Computed values

At the DFT (r2SCAN) level, rhombohedral ordered Mg$_{0.25}$Cd$_{0.75}$S in R$\bar{3}$m shows a calculated electronic band gap of 1.18 eV.
At the PBE0@PBE level, a sheet of Sn2SSe (+1.5% biaxial strain in its plane) shows a calculated electronic band gap of 1.98 eV.
At the DFT (PBEsol) level, cubic perovskite O$_{3}$SrV shows an a-axis length of 3.824 Å, a density of 5.540 g/cm³ and a mean nearest-neighbour distance of 2.070 Å. When it is measured, a = 3.841 Å (diffraction).
According to PBEsol+D3, Ga2Te3 in Imm2 has an average volume per atom of 29.6 A^3/atom.
According to DFT (PBEsol), trigonal F$_{6}$Na$_{2}$Te in P$\bar{3}$1m (P$\bar{3}$1m ordering, 67% unlike pairs) has an optical absorption threshold at 10 per micron of 4.365 eV, a 589 nm reflectivity of 6.962 %, an index of refraction at 589 nm of 1.717, a k (589 nm) of 0.000, an index of refraction at 193 nm of 1.638 and a k (193 nm) of 0.015.
At the rev-vdW-DF2 level, rhombohedral S (remark: without LO-TO splitting) shows a highest-frequency Γ mode without LO–TO splitting of 439 cm^-1. Experimentally, it has a highest zone-centre phonon of 471 cm⁻¹ (183 K, Raman).
At the hybrid DFT (HSE06) level, La2CdZnSb2O2 in P-4m2 shows a ΔH$_{f}$ of -1.88 eV/atom.
According to PBEsol+DMFT, cubic Hf-Co-Sn compound HfCo$_{2}$Sn in Pm$\bar{3}$m has a largest screened d-shell local moment in the paramagnetic phase of 0.397 μB, a largest unscreened (instantaneous) d-shell local moment of 1.418 μB and a quasiparticle mass enhancement of 1.643.